Simulation summary

| Crystal | Symmetry | System | lab value | Theory | Result |
|---|---|---|---|---|---|
| Ca2ZnP2 | Cmc21 | - | - | LAK | E_f -1.13 eV per atom |
| NiPtTe2 | R-3m | - | - | DFT (r2SCAN) | E_f -0.25 eV per atom |
| Tl3SbSe3 | R3m, no. 160 | - | - | optB86b-vdW | ρ_calc 7.62 g/cm3 |
| Mn3SeS2 | Cmc2_1, no. 36 | - | - | DFT (r2SCAN) | calculated E_g^dir 2.44 eV |
| Be2TiN2 | P6_3/mmc, no. 194 | - | - | DFT-PBE | E_f -1.14 eV per atom |
| Ti4NiCd | P4/mmm, no. 123 | - | - | DFT-PBE | magnetization M 0.00 μ_B/atom |
| K4CuF6 | P-1, no. 2 | - | - | DFT (r2SCAN) | ρ_calc 2.91 g/cm3; decomposition energy (negative if stable) 50 meV atom⁻¹; E_coh per atom 3.79 eV per atom |
| KHgF3 | Pm-3m, no. 221 | - | - | hybrid DFT (HSE06) | calculated E_g^dir 5.26 eV |
| VO (vanadium(II) oxide) | P-3m1, no. 164 | - | VO (cubic, defect NaCl type, Fm-3m): density 5.76 g/cm³ | r²SCAN+U | ρ_calc 5.49 g/cm3 |
| Li2CO3 (dilithium carbonate) | Imm2, no. 44 | - | Li2CO3 (monoclinic, C2/c): formation enthalpy -1215.5 kJ/mol, or -2.0996 eV/atom (298 K) | r²SCAN+rVV10 | E_f -2.04 eV per atom |
| O'3-sodium manganese(III) oxide | - | - | ordered moment 2.92 μB (for Mn) | r²SCAN+U+rVV10 | maximum local magnetic moment 3.32 μB; μ_0M_s 0.00 T; E(lowest non-FM order) − E(FM) -50 meV per magnetic atom |
| CsMgBi | P6_3/mmc, no. 194 | - | - | DFT-PBE | ρ_calc 4.55 g/cm3; decomposition energy (negative if stable) 111 meV atom⁻¹; E_coh per atom 1.96 eV per atom |
| ScNiC2 | P4/nmm, no. 129 | - | - | DFT (r2SCAN) | ρ_calc 5.22 g/cm3; decomposition energy (negative if stable) 19 meV atom⁻¹; E_coh per atom 6.35 eV per atom; DOS at the Fermi level 0.42 per eV per atom |
| SrCa(SO4)2 | Amm2, no. 38 | - | - | r²SCAN+rVV10 | magnetization M 0.00 μ_B/atom |
| ZrFeSi | Pnma | transition: Curie | - | PBE force theorem | paramagnetic Curie temperature θ_p (force theorem) 742 K; spin-wave bandwidth (magnetic force theorem) 312 meV; coefficient D of the long-wavelength magnon dispersion ħω ≈ Dq² from the force theorem 495 meV Å² |
| neodymium aluminum oxide perovskite | R-3c, no. 167 | - | formation enthalpy -1794.1 kJ/mol (perovskite, 298 K) | DFT (r2SCAN) | E_f -3.60 eV per atom |